Computed values

1. rhombohedral SnSb2Te4 (R-3m): vdW-DF3-opt2 volume per atom 32 Å^3/atom [lab value: volume 31.94 Å³/atom (diffraction)]
2. trigonal ordered AlTe0.5Se0.5 (P-3m1): HSE06+D3 volume per atom 27 Å^3/atom
3. InPO4 (I41/amd): r2SCAN meta-GGA volume per atom 11 Å^3/atom [lab value: InPO4 (Cmcm): volume 11.75 Å³/atom (diffraction)]
4. hexagonal NdBeON (P6_3mc): r2SCAN meta-GGA volume per atom 16 Å^3/atom
5. Hg2SeS3O14 (Pc): HSE06+D3 volume per atom 14 Å^3/atom
6. rhombohedral GaF3 (gallium trifluoride) (R-3c): r2SCAN meta-GGA volume per atom 12 Å^3/atom [lab value: volume 11.77 Å³/atom (293 K, diffraction)]
7. tetragonal Th2N2ICl (P4mm): r2SCAN meta-GGA volume per atom 23 Å^3/atom
8. orthorhombic CuSe3Br (Pmna): HSE06+D3 volume per atom 23 Å^3/atom [lab value: volume 24.80 Å³/atom (diffraction)]
9. orthorhombic CsAuSn2 intermetallic (Cmcm): r2SCAN meta-GGA volume per atom 33 Å^3/atom
10. rhombohedral Lu3InSe6 (lutetium indium selenide) (R-3): DFT (PBEsol) volume per atom 26 Å^3/atom
11. trigonal Ba5Ta2Sb2O15 (P-3m1): r2SCAN meta-GGA volume per atom 14 Å^3/atom
12. rhombohedral ordered W0.5Mo0.5O3 (R3): r2SCAN+U volume per atom 13 Å^3/atom
13. tetragonal InOCl (indium oxychloride) (P4/nmm): r2SCAN+rVV10 volume per atom 23 Å^3/atom
14. orthorhombic InSbO4 (indium antimonate) (Cmmm): r2SCAN+rVV10 volume per atom 12 Å^3/atom
15. cubic BaLaRh4 intermetallic (F-43m): DFT (PBE) volume per atom 20 Å^3/atom
16. monoclinic Rh7Si6Te8 (P2_1/c): r2SCAN+rVV10 volume per atom 20 Å^3/atom
17. B2 YIn (Pm-3m): r2SCAN meta-GGA volume per atom 26 Å^3/atom [lab value: volume 27.65 Å³/atom (diffraction)]
18. BaMnO3 (P4mm): r2SCAN+U volume per atom 13 Å^3/atom [lab value: BaMnO3 (P63/mmc): volume 13.03 Å³/atom (diffraction)]
19. monoclinic Na2Ti3O7 (sodium trititanate) (P2_1/m): r2SCAN meta-GGA volume per atom 12 Å^3/atom [lab value: volume 12.16 Å³/atom (diffraction)]
20. trigonal Na2BaTe2 (sodium barium telluride) (P-3m1): r2SCAN+rVV10 volume per atom 36 Å^3/atom
21. Si2ON2 (Cmc21): r2SCAN meta-GGA volume per atom 12 Å^3/atom [lab value: volume 11.76 Å³/atom (diffraction)]
22. rhombohedral MgB2H2F6 (R-3): r2SCAN meta-GGA volume per atom 12 Å^3/atom
23. tetragonal BaCo2Ge2 (barium cobalt germanide) (I4/mmm): r2SCAN meta-GGA volume per atom 20 Å^3/atom
24. monoclinic CaCuC (calcium copper carbide) (C2/m), spin-unpolarized: r2SCAN+rVV10 volume per atom 16 Å^3/atom